| Crystal | Space group | System | Method | Remark | Result | expt. |
|---|---|---|---|---|---|---|
| Be2CuGaS4 | I-42m | - | PET-MAD-S 1.6+D3(BJ) (machine-learned potential) | - | C44 65.61 GPa; Voigt-Reuss-Hill Poisson ratio ν_VRH 0.277; longitudinal sound velocity vl (polycrystalline) 6.583 km s⁻¹; polycrystalline transverse sound velocity 3.655 km s⁻¹; θD from the mean sound velocity 479.1 K | - |
| wurtzite-stannite Cu2HgSiS4 | - | Pt on the Hg site, 1 out of 4 | DFT (PBEsol) | - | substitution energy 1.09 eV | - |
| Ti3Pt3Ge2Si | Imm2 | (100)-oriented surface, 6.2 Å thick film | TM | doubtful: it includes the strain energy of another functional's geometry | surface energy per unit area 2.33 J/m^2 | - |
| Sr2ZnO2I2 | I4/mmm | 2D form, 3 layers thick | DFT-LDA | - | calculated bandgap energy 1.49 eV | - |
| Hf6In2S | Fm-3m | - | PET-OMAD-S+D3(BJ) (machine-learned potential) | - | min. optical phonon freq. at Γ (imag. as negative) 49.53 cm-1 | - |
| TaNb2AlB8 | P6/mmm | C on the B site (site 2 of 2), 1 out of 32 | HSE06 hybrid DFT | - | electronic density of states near the Fermi level (within about 0.4 eV) 0.225 states/eV per atom | - |
| TaNbN | P21/m | (010)-oriented surface, 6.2 Å thick film | PET-OMAD-S (machine-learned potential) | - | surface energy per unit area 2.77 J/m^2 | - |
| potassium cuprate(III) | Cmcm | (100)-oriented surface, 6.7 Å thick film | PET-MAD-S 1.6 (machine-learned potential) | - | surface energy per unit area 0.32 J/m^2 | - |
| Ge2SSe | Pmc21 | sheet, 4 layers | PBE0@PBE | - | calculated bandgap energy 1.84 eV | bulk Ge2SSe (alloy, Pnma): band gap = 1.28 eV (optical absorption) |
| Ba2Nb2O7 | C2/m | - | r2SCAN meta-GGA | - | enthalpy of formation -3.08 eV per atom | - |
| Ta3W3Mo | Cm | neutral missing Ta atom (site 1 of 3), 28-atom simulation cell | HSE12s | - | electronic density of states near the Fermi level (within about 0.4 eV) 0.576 states/eV per atom | - |
| CuC4N2H4Cl2 | C2/m | sheet, 3 layers | rVV10 | - | electron affinity (EA) 5.27 eV | - |